Within r2SCAN, calcite-type MnCO3 is found to have a maximum local spin moment of 4.563 μ_B. As measured, it has an ordered moment of 5 μB (calcite, for Mn).

FeNb2S6 (Cm) (Cm order with 56% unlike pairs) was studied in r2SCAN+rVV10, where its average volume per atom equals 18.5 Å3/atom.

Hf11Ru (Immm, orthorhombic) ((010) plane strained biaxially by -2.4%) was studied in r2SCAN (remark: doubtful), where its strain energy per atom equals 8.153 meV atom⁻¹.

Within PET-MAD-S 1.6 (machine-learned potential), TaRuCu3Pt (Cc) is found to have a Voigt–Reuss–Hill shear modulus of 87.30 GPa, an aggregate Young's modulus Y (VRH) of 230.2 GPa, a maximum zone-centre phonon frequency ω_max of the modelled cell of 383.5 cm-1, an energy difference ΔE with respect to the R3m ordered configuration of 8.447 meV atom⁻¹, a Poisson's ratio (Voigt–Reuss–Hill average) of 0.318 and a longitudinal sound velocity vl (polycrystalline) of 4.876 km/s.

Nb2TaW6 (C2/m, monoclinic) was studied in PBEsol, where its formation energy from the elements equals -0.07 eV/atom.

Cr2Ru3Rh3Zn4 (Pmmm, orthorhombic) was studied in PBEsol, where its average volume per atom equals 13.0 Å3/atom.

Within r2SCAN, ordered MnFe2Si0.5Ge0.5 (P4/mmm, tetragonal) (remark: doubtful: it relaxed to a cell whose proportions differ from the given one's by over 8%) is found to have a formation energy from the elements of -0.04 eV/atom.

Within rVV10, C27H22N2O (P-1, triclinic) (P = 1 GPa) is found to have a directionally averaged hole effective mass (harmonic mean) of 2.330 mₑ.

Within PBEsol, CrCoPt2 (P4/mmm, tetragonal) ((001) plane strained biaxially by +3%) (remark: doubtful) is found to have a magnetic moment of 0.28 μB per atom.

Within HSE06, Fr3KBr4 (Cmmm, orthorhombic) (+1.5% [010] uniaxial strain) is found to have a first-shell K bond distance (max.) of 3.555 Å and a ⟨ε⊥⟩ of -0.202 %.

SrPtBr6 (R-3m, rhombohedral) was studied in r2SCAN+D3(BJ), where its unit cell dimension a equals 11.01 Å, its c equals 7.579 Å, its density ρ equals 4.769 g/cm³ and its average nearest-neighbour interatomic distance equals 2.562 Å.

W2C (P-31m) (+0.8% uniaxial strain along [0001]) was studied in r2SCAN, where its average volume per atom equals 12.6 Å3/atom.

B2 NiHf (Pm-3m) was studied in HSE06 (remark: doubtful: it includes the strain energy of another functional's geometry), where its energy per atom referenced to the P31m structure equals 17.05 meV atom⁻¹.

Within r2SCAN+D3(BJ), C3H4I2O2 (P21/c) (at 0.5 GPa) is found to have a directionally averaged hole effective mass (harmonic mean) of 1.960 mₑ.

Ga5N2PSb2 (R3m) (at 10 GPa) was studied in r2SCAN+D3(BJ), where its near-Fermi-level density of states (DOS, window half-width ≈ 0.2 eV) equals 0.238 states/eV per atom.

bcc Al (P = 5 GPa) was studied in PBEsol, where its average volume per atom equals 15.6 Å3/atom. In experiments on Al (Fm-3m) at ambient pressure, the volume is 16.41 Å³/atom (diffraction).

Within HSE06+D3, YOI (R-3m, rhombohedral) is found to have a C33 of 26.29 GPa, a C44 of 4.31 GPa and a Poisson's ratio (Voigt–Reuss–Hill average) of 0.275.

Within PBEsol, Ru4IrNi (P3m1, trigonal) is found to have an average volume per atom of 13.1 Å3/atom.

AuInGeSe2S2 (C2, monoclinic) (-0.8% [100] uniaxial strain) was studied in PBEsol, where its directionally averaged hole effective mass (harmonic mean) equals 0.189 mₑ, its strain energy per atom equals 0.449 meV atom⁻¹ and its uniaxial stress (tension positive) equals -0.712 GPa.

Within MS-PBEl, zincblende CoN is found to have an average volume per atom of 9.5 Å3/atom.

Within r2SCAN, Mo10B4AsP (I422, tetragonal) (+1% [100] uniaxial strain) is found to have a theoretical Eg of 0.00 eV.

Cs2ScRuO6 (Fm-3m, cubic) was studied in LDA, where its bulk modulus B equals 152 GPa.

TiNb2Mn3 (P4/mmm, tetragonal) (+3.6% [001] uniaxial strain) was studied in LDA+SOC, where its maximum local spin moment equals 0.003 μ_B.

Within PBEsol, Nb3GaN (Cmcm, orthorhombic) ((001) plane strained biaxially by +0.8%) is found to have a near-Fermi-level density of states (DOS, window half-width ≈ 0.2 eV) of 0.496 states/eV per atom, a strain energy per atom of 2.118 meV atom⁻¹ and a mean in-plane stress σ∥ (positive = tensile) of 2.992 GPa.

MgZn5S6 (C222, orthorhombic) (-3% [001] uniaxial strain) was studied in evGW0@PBEsol, where its energy at which optical absorption first reaches 10 per micrometre equals 5.010 eV, its optical reflectivity at a wavelength of 589 nm equals 15.12 %, its index of refraction at 589 nm equals 2.272, its extinction coefficient k at 589 nm equals 0.000, its index of refraction at 193 nm equals 2.990 and its extinction coefficient k at 193 nm equals 0.844.

Within PET-OMAD-S (machine-learned potential), Ti2Ta5 (I4/mmm) (remark: without LO-TO splitting) is found to have a highest Γ-point phonon frequency of 237 cm-1.

ordered Hg0.5Zn0.5Se (P-4m2, tetragonal) (Pm configuration, 67% heteroatomic pairs) was studied in r2SCAN, where its average volume per atom equals 26.0 Å3/atom.

Fe4CoNi15 (P4/mmm, tetragonal) (P = 12 GPa) was studied in HSE06, where its near-Fermi-level density of states (DOS, window half-width ≈ 0.4 eV) equals 0.235 states/eV per atom, its spin polarisation of the electronic states near the Fermi level equals -17.15 % and its maximum local spin moment equals 3.501 μ_B.

L10 CoPt was studied in optB88-vdW, where its near-Fermi-level density of states (DOS, window half-width ≈ 0.2 eV) equals 1.146 states/eV per atom, its mean Fermi speed equals 3.674 10⁵ m/s, its spin polarisation of the electronic states near the Fermi level equals -64.75 % and its maximum local spin moment equals 1.814 μ_B. Measurements on it find an ordered moment of 1.7 μB (for Co, on a powder).

Bi2Sn3Sb6 (R3m, rhombohedral) (P = 1 GPa) was studied in PBEsol, where its theoretical Eg equals 0.00 eV.

Within SevenNet-0+D3(BJ) (machine-learned potential), BiPOS2 (P4/nmm, tetragonal) (P = 1 GPa) is found to have an average volume per atom of 18.5 Å3/atom.

Nb2O5 (P-1, triclinic) (P = 12 GPa) was studied in rev-vdW-DF2, where its average volume per atom equals 10.6 Å3/atom. When Nb2O5 (C2/c) at ambient pressure is measured, the volume is 11.91 Å³/atom (diffraction).